Computed values

Li2WO4 (R-3) / r²SCAN / magnetic moment 0.00 μB per atom
EuZn₂P₂ (#164) / r²SCAN (remark: the magnetic order is undecided) / magnetic moment 1.40 μB per atom; vs observed: saturation moment per atom = 1.4 μB (trigonal anti-La2O3 (CaAl2Si2) type, single crystal, in a saturating field, magnetisation versus field)